First-principles data

With MACE-MPA-0 (machine-learned potential), we obtain for Sr<sub>2</sub>ZrSnO<sub>6</sub> in Amm2, #38 a bulk elastic modulus of 134 GPa. When MgTiO3 (R-3) is measured, the bulk modulus is 161 GPa (single crystal, high-pressure single-crystal X-ray diffraction). Calculations on geikielite (MgTiO<sub>3</sub>) in R-3, #148 with LDA yield a bulk elastic modulus of 188 GPa. With PET-OMat-S (machine-learned potential), we obtain for MgMo<sub>4</sub>Al in C2/m, #12 a bulk elastic modulus of 144 GPa. Experiment gives AlRu (Pm-3m) a bulk modulus of 208 GPa. Calculations on B2 AlRu in Pm-3m with PBE yield a bulk elastic modulus of 205 GPa. With LDA, we obtain for ordered Sn<sub>0.5</sub>Si<sub>0.5</sub>S<sub>2</sub> in P-4m2, #115 a bulk elastic modulus of 38 GPa. With PET-OMat-S (machine-learned potential), we obtain for CuPdNiZn in F-43m, #216 a bulk elastic modulus of 152 GPa. With PBE, we obtain for TaVN<sub>2</sub> in Pmm2, #25 a bulk elastic modulus of 321 GPa. Calculations on SrAgSeCl in P4/nmm, #129 with PBE yield a bulk elastic modulus of 38 GPa. Experimentally, Cr (Im-3m) has a bulk modulus of 160 GPa (298 K). With LAK, we obtain for Cr in Im-3m a bulk elastic modulus of 262 GPa. With PET-OMat-S (machine-learned potential), we obtain for IrPtNi<sub>2</sub>Si<sub>4</sub> in Pm, #6 a bulk elastic modulus of 178 GPa. With PBE, we obtain for ordered Mg<sub>0.25</sub>Cd<sub>0.5</sub>Zn<sub>0.25</sub>O in P3m1, #156 a bulk elastic modulus of 101 GPa. With SevenNet-0 (machine-learned potential), we obtain for FeCoNi<sub>2</sub> in Pmm2, #25 a bulk elastic modulus of 148 GPa. Calculations on Ga7N3As3Bi in R3m with MACE-MPA-0 (machine-learned potential) yield a bulk elastic modulus of 39 GPa. With MACE-MPA-0 (machine-learned potential), we obtain for W7Co in Im-3m a bulk elastic modulus of 303 GPa. With PET-OMat-S (machine-learned potential), we obtain for TaTi<sub>3</sub>C<sub>4</sub> in P-43m, #215 a bulk elastic modulus of 167 GPa. Calculations on W10GeSi5 in Fmm2 with PET-MAD-S 1.6 (machine-learned potential) yield a bulk elastic modulus of 250 GPa.